compound  space group  case  lab value  theory  result
thorium monoantimonide (ThSb)  Fm-3m  (001) face, 18.9 Å thick film  -  LDA  computed VBM–CBM gap 0.00 eV
epsilon-SnCu3  Pmmn  -  volume = 14.05 Å³/atom (diffraction)  MACE-MPA-0 (machine-learned potential)  average volume per atom 14.4 A^3/atom